optB88-vdW gives InPS4 [I-4] a computed smallest direct gap of 2.250 eV. In the lab, it shows a band gap of 3.44 eV. r²SCAN gives Cu<sub>2</sub>InAlO<sub>4</sub> [R-3m, rhombohedral] a computed smallest direct gap of 1.793 eV. PBEsol gives zinc-blende CdS [F-43m, cubic] (-3.6% biaxial strain in the (001) plane) a computed smallest direct gap of 0.903 eV. When unstrained CdS (sphalerite, F-43m) is measured, the band gap is 2.4 eV. PBE0 gives ScInN2 [I-42d] a computed smallest direct gap of 4.174 eV.